Computed values

In the lab, ZrTiO4 (alloy, Pbcn) shows a formation enthalpy of -2024 kJ/mol (298 K, oxide-melt solution calorimetry). At the LAK level, ZrTiO4 (#164) (remark: doubtful: it includes the strain energy of another functional's geometry) shows a formation energy per atom of -3.3 eV atom⁻¹.
According to DFT (PBEsol), Mg3CdZn2Te6 (#156) has a formation energy per atom of -0.6 eV atom⁻¹.